DFT results

DFT-PBEsol predicts that AgGaSeTe (Cc) has a cell volume per atom of 27.0 Å³/atom.
PET-OMAD-S+D3(BJ) (machine-learned potential) gives wurtzite MgSe a cell volume per atom of 25.3 Å³/atom.
DFT-r2SCAN predicts that NaLiAgBi (F4̄3m, no. 216) has a cell volume per atom of 21.4 Å³/atom.
DFT-r2SCAN gives W2GaC (P63/mmc) a cell volume per atom of 13.2 Å³/atom.
HSE12 gives La₃FeRu₂Co₆ (C2/m, no. 12) a cell volume per atom of 19.9 Å³/atom.
DFT-r2SCAN gives Co₃PtMn₄ (Im3̄m, no. 229) a cell volume per atom of 12.5 Å³/atom.
rVV10 gives Ti₃Se₂Te₄ (P3̄m1, no. 164) a cell volume per atom of 26.0 Å³/atom.
DFT-PBEsol predicts that NiTa₇ (P4/mmm, no. 123) has a cell volume per atom of 16.7 Å³/atom.
DFT-PBEsol predicts that ScAgSSe (Cm, no. 8) ((010) in-plane biaxial strain of -3%) has a cell volume per atom of 19.1 Å³/atom.
SCAN predicts that Mg₂Si (Fm3̄m, no. 225) has a cell volume per atom of 21.1 Å³/atom. Experiment gives it a volume of 21.22 Å³/atom (diffraction).
DFT-r2SCAN gives LaZnGa₂Al₄ (P4/mmm, no. 123) a cell volume per atom of 19.3 Å³/atom.
DFT-HSE06 gives V₂TaWGe₈ (P1̄, no. 2) a cell volume per atom of 14.9 Å³/atom.
DFT-PBEsol predicts that Ni2B (I4/mcm) (-2.4% uniaxial strain along [001]) has a cell volume per atom of 8.4 Å³/atom. In experiments on unstrained Ni2B (I4/mcm), the volume is 8.82 Å³/atom (diffraction).
HISS gives ZrHfRu2 (Fm-3m) a cell volume per atom of 16.9 Å³/atom.
r2SCAN+D3(BJ)-ATM predicts that Ca₂HgO₃ (R3̄m, no. 166) has a cell volume per atom of 15.7 Å³/atom.
DFT-PBEsol gives KNaTl₂Cl₄ (P2/m, no. 10) a cell volume per atom of 29.0 Å³/atom.